TaSbNbAsO10 (space group Amm2) by PBEsol => electron effective mass m* 1.06 mₑ
Cd5HgS6 (space group No. 156) by r2SCAN => calculated largest eigenvalue gap in the neighborhood of the Fermi level 1.061 eV, calculated energy separation between the highest filled and lowest empty states 1.061 eV
MoSe2 (molybdenum(IV) selenide), iron dopant on a molybdenum site in a sheet, Fe doping level: 25% by PBE => net magnetic moment of the simulation cell (spin only) 2 Bohr magnetons, maximum local spin moment 2.018 Bohr magnetons
spinel germanium(IV) nitride, neutral missing germanium atom (6-fold site), Ge-rich case, periodic cell with 28 atoms by PBEsol+D3 (remark: doubtful: it includes the strain energy of another functional's geometry) => formation energy 8.09 eV
CsRb2TaO8 (space group No. 121) by LDA => Hill shear modulus 16.13 GPa, VRH-averaged elastic modulus E 42.93 GPa, stiffness matrix element C11 90.32 GPa, stiffness matrix element C12 40.99 GPa, stiffness matrix element C13 17.51 GPa, stiffness matrix element C33 61.57 GPa
ZnSnN2 (zinc tin nitride) (space group No. 160), (11-20) facet, thickness t = 6.8 Å by PBE => γ_surf 1.15 J m-2
Cd3ZnSe2Te2 (space group No. 156), (11-20) facet, thickness t = 6.7 Å by PBE => VBM depth below vacuum 5.59 eV
FeNi6 (space group No. 12) by PBE => a 8.283 Å, lattice parameter b 2.493 Å, unit cell dimension c 7.491 Å, crystal density 8.802 g/cm^3, mean nearest-neighbour (NN) spacing 2.487 Å, conventional-cell β 95.75 deg
Cr3Si-type Mo3Os, gold dopant on an osmium site, 1 out of 8 by r2SCAN+rVV10 => electronic DOS in a window of about ±0.4 eV centered on the Fermi energy 0.906 states/eV per atom
Ge3N2O3 (space group No. 63) by MACE-MPA-0+D3(BJ) (machine-learned potential) => Hill shear modulus 85.13 GPa, VRH-averaged elastic modulus E 215.5 GPa, ω_max(Γ) of the simulation cell 762.9 cm-1, ν_VRH 0.266, longitudinal wave velocity of the polycrystalline aggregate 6.909 km/s, isotropic aggregate V_S 3.903 km/s
Bi2OS2, nanosheet by HSE06+D3(BJ) => VBM depth below vacuum 5.87 eV
Be4HfTi3Si4 (space group No. 10), neutral missing silicon atom (site 2 of 2), 24-atom host supercell by PBEsol => electronic DOS in a window of about ±0.4 eV centered on the Fermi energy 0.438 states/eV per atom
K2AgBiSb2 (space group No. 115), neutral missing antimony atom, 24-site supercell, all Δμ = 0 relative to the elemental phases by PBEsol => formation energy 0.54 eV
Nb2WMoSe8 (space group No. 25), neutral missing selenium atom (next to 2 Mo and 1 Nb), 24-atom host supercell by rev-vdW-DF2 => electronic DOS in a window of about ±0.4 eV centered on the Fermi energy 0.498 states/eV per atom
monoclinic InSe (space group C2/m), sheet, 2 layers by r2SCAN+D3(BJ) => electron effective mass m* 0.35 mₑ
ZrSi, (010) film, about 8 Å thick, with Sn for the outermost Si by rSCAN => vacuum work function 4.31 eV
Ag (elemental silver) (space group No. 166), (0001) facet, thickness t = 14.2 Å by PBEsol => vacuum work function 4.60 eV [lab value: Ag (fcc (A1), Fm-3m): work function 4.5 eV]
Au3CuIn2 (space group No. 99), (110) facet, thickness t = 5.0 Å by WC => calculated VBM–CBM gap 0.00 eV
Co2ZrSi2 (space group No. 139) by SevenNet-0 (machine-learned potential) => ΔH_f -0.83 eV atom⁻¹
orthorhombic SrSnO3 (space group Pnma), (001) surface, 11.6 Å film by PBE => VBM depth below vacuum 5.90 eV [lab value: SrSnO3 (Pnma): ionisation energy 8.024 eV (film, 11 nm, in situ UPS)]
TiWCN (space group No. 156), (11-20) facet, thickness t = 4.3 Å by LDA => electronic DOS in a window of about ±0.2 eV centered on the Fermi energy 0.647 states/eV per atom
InGaAlAs3 (space group No. 6), neutral aluminum-on-gallium antisite (site 1 of 2), 24-atom host supercell by HSE06@PBE => calculated largest eigenvalue gap in the neighborhood of the Fermi level 1.309 eV, calculated energy separation between the highest filled and lowest empty states 1.309 eV
Ni6SiSe2 (space group I4mm), (100) surface, 7.1 Å film by SevenNet-l3i5 (machine-learned potential) => γ_surf 0.99 J m-2
SiO2 (silicon dioxide) (space group No. 33) by MACE-MPA-0+D3(BJ) (machine-learned potential) => V/N 14.5 Å³/atom [lab value: SiO2 (P3121): volume 12.58 Å³/atom (diffraction)]